Zr2HfO6 (P-3m1, trigonal) / SevenNet-0 (machine-learned potential) / mean atomic volume 11.2 Å3/atom
CrZnSSe (Cm, monoclinic) / DFT-PBE (remark: not the ground state) / mean atomic volume 21.8 Å3/atom
GeSi3O8 (Pmm2, orthorhombic) / DFT-PBEsol / mean atomic volume 8.2 Å3/atom
BaSrTi2O6 (Pmm2, orthorhombic), +1.6% [001] uniaxial strain / rigid-ion Morse (force field) (remark: doubtful) / mean atomic volume 12.5 Å3/atom
PbRu2SnO6 (P4/mmm, tetragonal) / PET-OMat-S (machine-learned potential) / mean atomic volume 12.6 Å3/atom
PdAu2In3 (R3m, rhombohedral), at 8 GPa / PET-OMat-S (machine-learned potential) / mean atomic volume 21.2 Å3/atom
Pb3Si5 (Pmm2, orthorhombic), -0.5% [100] uniaxial strain / MACE-MPA-0 (machine-learned potential) / mean atomic volume 27.5 Å3/atom
CoCuAl2 (P4/mmm, tetragonal) / DFT (LDA) / mean atomic volume 11.7 Å3/atom
BiSbSeTe2 (Cm, monoclinic) / PBE+D3(BJ) / mean atomic volume 30.5 Å3/atom
L1₀-ordered AuAg, +1.5% [100] uniaxial strain / PBE+D3(BJ) / mean atomic volume 17.0 Å3/atom
Zr4CoPt3Si4 (Pm, monoclinic) / SevenNet-l3i5 (machine-learned potential) / mean atomic volume 16.2 Å3/atom
CeO (Fm-3m, cubic) / DFT-r2SCAN / mean atomic volume 15.3 Å3/atom
MgGeO2 (Amm2, orthorhombic) / PBE+D3(BJ) / mean atomic volume 11.6 Å3/atom
Mn6IrPt (P-6m2, hexagonal), (0001) in-plane biaxial strain of +1% / DFT-PBE / mean atomic volume 12.0 Å3/atom
Sn2GeSi5 (Pm, monoclinic), (100) in-plane biaxial strain of +4.5% / DFT (LDA) / mean atomic volume 24.7 Å3/atom
NbMo3N4 (P2/m, monoclinic) / PET-OMat-S (machine-learned potential) / mean atomic volume 10.3 Å3/atom
CaZn5 (P6/mmm, hexagonal) / PET-OMAD-S (machine-learned potential) / mean atomic volume 16.7 Å3/atom
La3YO6 (Pm), -0.5% biaxial strain in the (001) plane / BLYP / mean atomic volume 16.7 Å3/atom
black As, at 1 GPa / DFT (LDA) / mean atomic volume 21.4 Å3/atom [expt.: As (Cmce) at ambient pressure: volume = 22.13 Å³/atom (diffraction)]
V2Cu5O6 (P1, triclinic) / PBE+U / mean atomic volume 11.0 Å3/atom
Sc4InBAs6 (P3m1) / DFT-PBEsol / mean atomic volume 23.6 Å3/atom
Zn2SSe (P3m1, trigonal) / DFT-PBEsol / mean atomic volume 20.8 Å3/atom
La2Se2HI (Pmm2) / PBE+D3(BJ) / mean atomic volume 26.6 Å3/atom
GaBP2 (P-4m2, tetragonal), at 15 GPa / PBEsol+D3(BJ) / mean atomic volume 13.9 Å3/atom
double perovskite Cs2NaInF6 / PW91 / mean atomic volume 18.4 Å3/atom [expt.: volume = 17.65 Å³/atom (diffraction)]
wurtzite AlSb (P63mc), -4.5% biaxial strain in the (0001) plane / DFT-PBEsol / mean atomic volume 27.4 Å3/atom [expt.: unstrained AlSb (F-43m): volume = 28.86 Å³/atom (diffraction)]
TiNb2TaC4 (P2/m, monoclinic), +2.4% [010] uniaxial strain / r2SCAN+rVV10 / mean atomic volume 11.0 Å3/atom
AgSe2NbO7 (Cmcm, orthorhombic) / r2SCAN+D3(BJ) / mean atomic volume 13.8 Å3/atom [expt.: volume = 14.10 Å³/atom (293 K, diffraction)]
Ba2TiPbO6 (Fm-3m, cubic) / MACE-MPA-0 (machine-learned potential) / mean atomic volume 14.6 Å3/atom
bcc Fe (Im-3m, cubic) / DFT-r2SCAN / mean atomic volume 11.7 Å3/atom [expt.: volume = 11.64 Å³/atom (10 K, diffraction)]
Zr3NbTi4Si8 (Pmm2, orthorhombic), (001) in-plane biaxial strain of -0.8% / MACE-MPA-0 (machine-learned potential) / mean atomic volume 16.0 Å3/atom
LiYAgP2 (Pmmm, orthorhombic), -1% [010] uniaxial strain / DFT-PBEsol / mean atomic volume 16.7 Å3/atom